| crystal | space group | case | functional | remark | calculated smallest direct gap [eV] | lab value |
|---|---|---|---|---|---|---|
| rhombohedral ordered ZnSn₀.₅Si₀.₅O₃ | R3 | applied [0001]–[11̄00] shear of +2.25% | PBE0@PBE | - | 4.359 | - |
| ordered InSe₀.₇₅S₀.₂₅ | - | two-dimensional (2D) nanosheet | DFT-r2SCAN | - | 2.068 | - |
| monoclinic LiCaHGeO₄ | P2₁ | at the lattice parameters of LiCaHSiO₄ | PBE0@PBE | - | 7.051 | - |
| orthorhombic AlTaO₄ | Cmmm | - | r2SCAN0 | - | 4.465 | - |
| hexagonal SbVC₂ | P6₃mc | - | DFT-PBE | doubtful: the gap is so narrow that the bands may be crossed or inverted | 0.732 | - |
| LaScTa2O8 | Cm | +1% uniaxial strain along [100] | BLYP | - | 3.780 | - |
| rock-salt GaN | Fm-3m | - | DFT (LDA) | - | 3.248 | GaN (2H, P63mc): band gap 3.39 eV (direct) |
| monoclinic ordered Ba₀.₅Sr₀.₅P₂O₆ | P2/m | applied [100]–[010] shear of +2.25% | HSE06@PBE | - | 7.111 | - |
| M'-type LuTaO₄ | - | - | DFT-PBEsol | - | 4.317 | - |
| monoclinic HfO₂ | - | uniaxial strain ε = +1.5% along [100] | HSE06@PBE | - | 5.808 | unstrained HfO2 (monoclinic, P21/c): smallest direct gap 5.61 eV (powder, 300 K, diffuse reflectance) |
| rhombohedral SrTiO₃ | R3m | - | HSEsol | - | 4.070 | SrTiO3 (cubic perovskite, Pm-3m): smallest direct gap 3.75 eV |
| ordered Ge₀.₅Sn₀.₅S₀.₅Se₁.₅ | - | two-dimensional (2D) nanosheet, at the lattice parameters of TiSnSSe₃ | HSEsol | doubtful: the step to a band edge, which was taken from another method's bands, may not hold here | 1.009 | - |